Calculated properties

| Formula | Symmetry | Functional | Volume [Å³/atom] | experiment |
|---|---|---|---|---|
| CO2 | C2 | SevenNet-0 (machine-learned potential) | 9 | CO2 (Pa-3): volume = 14.82 Å³/atom (150 K, diffraction) |
| ordered Hf0.25Zr0.25Ti0.5N | P4mm | r2SCAN | 11 | - |